{"formula": "TlBa2BiTe4", "sg": "Cmmm", "xc": "r²SCAN", "magnetic moment per atom [μ_B/atom]": 0.00}
{"formula": "ZrBeSi", "sg": "P63/mmc", "xc": "r²SCAN", "compression modulus [GPa]": 145}
{"formula": "IrMnZr2Si2", "sg": "#31", "xc": "r²SCAN", "compression modulus [GPa]": 170}
{"formula": "MoSeBr", "sg": "#216", "xc": "HSE06+D3", "calculated minimum direct band gap [eV]": 1.78, "volumetric mass density [g/cc]": 6.83, "signed distance to the hull of all other phases (positive above) [meV atom⁻¹]": 20}
{"formula": "Al3MgY2", "sg": "#166", "xc": "r²SCAN", "atomic volume [Å³ per atom]": 21.4}
{"formula": "Au3Y2Si", "sg": "#8", "xc": "r²SCAN", "modulus of rigidity (G) [GPa]": 44, "Young's modulus E [GPa]": 117}
{"formula": "Co2Mn2Si", "sg": "#109", "xc": "r2SCAN+rVV10", "volumetric mass density [g/cc]": 7.38, "cohesive energy per atom [eV/atom]": 4.74, "density of states at the Fermi level [per eV per atom]": 0.29}
{"formula": "Mg(OH)2·H2O", "sg": "#9", "xc": "r2SCAN+D3", "volumetric mass density [g/cc]": 2.34}
{"formula": "SrTiP2O8", "sg": "#12", "xc": "r²SCAN", "atomic volume [Å³ per atom]": 12.9, "experiment": "SrTiP2O8 (C2/c): volume 12.90 Å³/atom (293 K, diffraction)"}
{"formula": "InTaS3I", "sg": "Cmc21", "xc": "r2SCAN+rVV10", "formation enthalpy [eV/atom]": -0.91}
{"formula": "MnLiRbTe2", "sg": "#119", "xc": "r2SCAN linear response, mean field", "mean-field Néel temperature T_N from linear-response theory [K]": 294}
{"formula": "VPa2", "sg": "#191", "xc": "r²SCAN", "modulus of rigidity (G) [GPa]": 94.2, "Young's modulus E [GPa]": 228}
{"formula": "Ni8Ti", "sg": "#139", "xc": "r²SCAN", "magnetic moment per atom [μ_B/atom]": 0.39}
{"formula": "SnPd2K2", "sg": "#164", "xc": "r²SCAN", "volumetric mass density [g/cc]": 3.66, "signed distance to the hull of all other phases (positive above) [meV atom⁻¹]": -10, "cohesive energy per atom [eV/atom]": 2.97, "density of states at the Fermi level [per eV per atom]": 0.59}
{"formula": "LuB2C", "sg": "#127", "xc": "r²SCAN", "formation enthalpy [eV/atom]": -0.39}
{"formula": "FeAgBa2O6", "sg": "#225", "xc": "r2SCAN+U", "magnetic moment per atom [μ_B/atom]": 0.00}